DFT results

orthorhombic LiSc2In [Cmcm] by r2SCAN -> V/N 21.6 Å³/atom
tetragonal Al4NAs2Sb [I-4] by PBEsol -> V/N 20.1 Å³/atom
β-BaHfP2O8 by PBEsol -> V/N 14.9 Å³/atom
trigonal ZrSn2S3Se3 [P3m1], (0001) biaxial strain, ε = +0.5% by rVV10 -> V/N 25.4 Å³/atom
monoclinic CsLi2Cl2I [P2_1/m] by vdW-DF-cx -> V/N 30.5 Å³/atom
tetragonal Sr2AgZn [P4/mmm] by r2SCAN -> V/N 29.6 Å³/atom
monoclinic CsBe2Cl5 [C2] by PET-OMat-S (machine-learned potential) -> V/N 27.5 Å³/atom
CrNb2CN2 [Immm], -3% biaxial strain in the (010) plane by PET-OMat-S (machine-learned potential) -> V/N 10.1 Å³/atom
orthorhombic BaSr3SbBr5 [Imm2] by PET-OMat-S (machine-learned potential) -> V/N 38.7 Å³/atom
orthorhombic InGa3As2Sb2 [Amm2] by MS0 -> V/N 27.4 Å³/atom
rhombohedral RbK2Cu3As2 [R-3m] by PBEsol -> V/N 24.3 Å³/atom
trigonal TaMoS3Te [P3m1], (0001) biaxial strain, ε = +1% by HSE06+D3(BJ) -> V/N 19.1 Å³/atom
orthorhombic TiPtZn [Cmcm] by HSE06 -> V/N 15.4 Å³/atom
CsMgBiBr6 [P312] by AM05 (remark: doubtful: it relaxed to a cell whose proportions differ from the given one's by over 8%) -> V/N 38.3 Å³/atom
YRhAuCd [Pmmm] by HSE06 -> V/N 19.4 Å³/atom
VCo3Ga4 [P4/mmm] by HISS -> V/N 11.8 Å³/atom
rhombohedral V3InO6 [R3] by MACE-MPA-0 (machine-learned potential) -> V/N 11.2 Å³/atom
tetragonal Hf2CrAuC [P4/mmm], under 4 GPa by r²SCAN+rVV10 -> V/N 15.0 Å³/atom
rhombohedral MoV2C2 [R-3m] by r2SCAN -> V/N 10.7 Å³/atom
rhombohedral BiAsSe3 [R3m] by r²SCAN+rVV10 -> V/N 26.0 Å³/atom
3R-MoSe2 by PET-OMAD-S+D3(BJ) (machine-learned potential) -> V/N 18.6 Å³/atom
Pb4GeSn3 [Amm2] by PBEsol -> V/N 36.4 Å³/atom
trigonal Hf3TiC2Ge2 [P3m1] by HSE06 -> V/N 15.2 Å³/atom
MgZn2O3 [P3m1], +2% biaxial strain in the (0001) plane by LDA -> V/N 11.6 Å³/atom
In4AlPAs4 [Imm2] by HSE06 -> V/N 26.7 Å³/atom
trigonal GaAl3NAs3 [P3m1] by GFN1-xTB (tight binding) -> V/N 19.6 Å³/atom
trigonal Cs2SrMnBr6 [P-3m1] by PET-OMat-S (machine-learned potential) -> V/N 41.1 Å³/atom
monoclinic ordered Sr0.2Ca0.8O [C2/m] by MACE-MPA-0 (machine-learned potential) -> V/N 14.8 Å³/atom
rhombohedral Ca4Ga2Al [R-3m] by PBEsol -> V/N 26.9 Å³/atom
Nb3Au2 [I4/mmm], +1.2% biaxial strain in the (001) plane by r2SCAN -> V/N 17.9 Å³/atom; vs experiment: unstrained Nb3Au2 (I4/mmm): volume = 17.34 Å³/atom (diffraction)
Ag2CuAl9 [P-3m1] by WC -> V/N 16.0 Å³/atom
tetragonal CdO [I4/m], uniaxially strained by +3.6% along [100] by PBEsol -> V/N 19.1 Å³/atom; vs experiment: unstrained CdO (Fm-3m): volume = 12.95 Å³/atom (diffraction)